Computed values

1. Ga2S3 (R-3c): r2SCAN meta-GGA V/N 18.2 Å^3/atom [measured: Ga2S3 (Cc): volume = 21.34 Å³/atom (294 K, diffraction)]
2. Y2Sc2O (P4/mmm), at 2 gigapascals: r2SCAN meta-GGA V/N 21.3 Å^3/atom
3. HfMn2As2 (I4/mmm), ε_biax = -1% in the (110) plane: r2SCAN meta-GGA V/N 14.6 Å^3/atom
4. SnTeS4 (P-1), P-1 order with 58% unlike pairs: rev-vdW-DF2 V/N 24.0 Å^3/atom
5. Ag5SbSe4 (C2/m): PET-MAD-S 1.6 (machine-learned potential) V/N 22.4 Å^3/atom
6. Si3Bi4 (P-43m): WC V/N 30.4 Å^3/atom
7. Yb2PdPtSb2 (P-4m2): HSEsol V/N 23.4 Å^3/atom
8. distorted-rutile niobium(IV) oxide (I41/a): vdW-DF3-opt1 V/N 11.7 Å^3/atom [measured: volume = 11.72 Å³/atom (diffraction)]
9. WRu2Co (Pmm2): r2SCAN meta-GGA V/N 13.2 Å^3/atom
10. Sn4As3P (Pm-3m): DFT (PBEsol) (remark: doubtful) V/N 22.8 Å^3/atom
11. SrAu2Ga2 (P4/nmm), at 2 gigapascals: DFT (PBEsol) V/N 20.4 Å^3/atom
12. ZrVN2 (P3m1): r2SCAN meta-GGA V/N 10.4 Å^3/atom
13. Mo4Mn5CrFe2 (C2/m): SevenNet-l3i5 (machine-learned potential) V/N 12.4 Å^3/atom
14. Ag7Zn3 (C2/m), ε_biax = -2% in the (001) plane: PET-OMAD-S (machine-learned potential) V/N 15.6 Å^3/atom
15. Fe2P2O7 (C2/m), +1% uniaxial strain along [010]: DFT-LDA V/N 10.5 Å^3/atom [measured: unstrained Fe2P2O7 (P21/c): volume = 11.11 Å³/atom (298 K, diffraction)]
16. Mg2SSe (I-42d): r2SCAN meta-GGA V/N 24.3 Å^3/atom